Computed values

Compound	Symmetry	Case	Functional	Remark	Volume [Å³/atom]	expt.
tetragonal V3Hf	P4/nmm, no. 129	-	HSE06	-	15.5	-
HfMn2Co2Zn	P-4m2	2 + 2 superlattice	HSE03	doubtful	15.2	-
tetragonal Pd2CaGeSi	P4/nmm, no. 129	-	HISS	-	18.0	-
monoclinic SnCdPb2Se2S2	Pm, no. 6	(3,3) superlattice	PBEsol	-	24.9	-
tetragonal NiCo	P4/mmm, no. 123	(3,3) superlattice	MACE-MPA-0 (machine-learned potential)	-	10.9	-
Ga2AlBP3Sb	P3m1	2 + 2 superlattice	r2SCAN	-	20.0	-
orthorhombic TiTaSi4	F222, no. 22	(1,1) superlattice	PBEsol	-	14.1	-
orthorhombic Sn3Ge3S2Se2Te2	Pmm2, no. 25	(1,1) superlattice	PBEsol	-	25.1	-
tetragonal Ga2NiCo	P4/mmm, no. 123	(2,2) superlattice	PBEsol	-	11.7	-
monoclinic SnPb2MgSe2S2	Cm, no. 8	(1,1) superlattice	r2SCAN	-	25.3	-
hexagonal PdCo5	P-6m2, no. 187	-	EAM (force field)	-	11.9	-
Ti2ON	P4/mmm	-	rMS-RPBEl	-	9.7	-
B2 YMg	Pm-3m, no. 221	-	PBEsol	-	26.6	volume 27.20 Å³/atom (diffraction)
NiAu2Zn	P4/mmm	-	r2SCAN	-	14.7	-
RuPtCoNi2Al3	R3m	2 + 2 superlattice	PBEsol	-	12.5	-
rhombohedral Sn2Nb3Hf3	R-3, no. 148	(2,2) superlattice	PET-OMat-S (machine-learned potential)	-	20.3	-
trigonal SrNa2SeS	P3m1, no. 156	(3,3) superlattice	SOGGA	-	25.5	-
orthorhombic SnPd3	Pmmn, no. 59	-	MACE-MPA-0 (machine-learned potential)	-	16.5	SnPd3 (Pm-3m): volume 15.61 Å³/atom (diffraction)
rhombohedral Li2Ni3Cu3	R-3m, no. 166	(1,1) superlattice	MACE-MPA-0 (machine-learned potential)	-	11.5	-
HfPdNiGa	F-43m	-	OFR2	-	14.7	-
monoclinic Rh2Ti	C2/m, no. 12	-	PBEsol	-	14.0	-
tetragonal Al4RhPd	P4/nmm, no. 129	(2,2) superlattice	MACE-MPA-0 (machine-learned potential)	-	17.1	-
CaF2-type nickel disilicide	-	-	LDA	-	12.8	volume 13.17 Å³/atom (diffraction)
hexagonal BiHgSr	P63mc, no. 186	-	r2SCAN	doubtful	32.5	-
orthorhombic Ru2V5Ta5	Pmma, no. 51	(2,2) superlattice	r2SCAN	-	15.2	-
ScInSe2	R3m	-	PET-OMat-S (machine-learned potential)	-	25.9	-
orthorhombic Ir4CoFeMo2	Pmmm, no. 47	(1,1) superlattice	PBEsol	-	13.3	-
TiTaWCo	F-43m	-	PET-OMat-S (machine-learned potential)	-	15.2	-
hexagonal AuEuAs	P63/mmc, no. 194	-	SevenNet-0 (machine-learned potential)	-	24.3	-
tetragonal GaPdLaN	P4/nmm, no. 129	-	r2SCAN	-	17.6	-
orthorhombic Ga3In3P4As2	C222, no. 21	(2,2) superlattice	GFN1-xTB (tight binding)	-	24.4	-
CoNiSi	Pnma	-	PBEsol	-	10.4	-